Computed values

Within DFT-HSE06, U2InTl3Se6 (space group C2/m, #12) is found to have a computed band gap of 0.0 eV.

La2Rh2Sn (space group P4/mbm) was studied in DFT-HSE06, where its computed band gap equals 0.0 eV.

Within DFT-HSE06, CoS2 (space group Pnma) is found to have a computed band gap of 0.8 eV. Experimentally, CoS2 (Pa-3) has a band gap of 0 eV (a metal, no gap).

Sc3BS6 (space group Cmc2_1, #36) was studied in DFT-HSE06, where its computed band gap equals 2.4 eV.

Tl2Ni(SeO4)2·6H2O (space group P21/c) was studied in r2SCAN+U, where its computed band gap equals 4.4 eV.

Within DFT-r2SCAN, La3Ga4Si6 (space group P-3m1) is found to have a computed band gap of 0.0 eV.

Within DFT-HSE06, Cd2Na2Se2S (space group C2/m, #12) is found to have a computed band gap of 2.2 eV.

Li3Mg2US6 (space group C2/m) was studied in DFT-HSE06, where its computed band gap equals 2.8 eV.

Within DFT-r2SCAN, Cu3MgCa3 (space group Cmcm, #63) is found to have a computed band gap of 0.0 eV.

NiNbON (space group P4/nmm) was studied in DFT-HSE06, where its computed band gap equals 0.0 eV.

Within DFT-r2SCAN, V3Nb2Si4 (space group P2_1/c, #14) is found to have a computed band gap of 0.0 eV.

Within DFT-HSE06, cubic disodium tungstate is found to have a computed band gap of 6.8 eV.

In(SeO3)(OH) (space group P-1) was studied in DFT-HSE06, where its computed band gap equals 5.2 eV.

Bi2Ba2O5 (space group P4/mmm, #123) was studied in DFT-HSE06, where its computed band gap equals 0.0 eV.

Mn3CrNb2 (space group R-3m, #166) was studied in DFT-r2SCAN, where its computed band gap equals 0.0 eV.

Within DFT-r2SCAN, ZnMgBa (space group P-62m, #189) is found to have a computed band gap of 0.0 eV.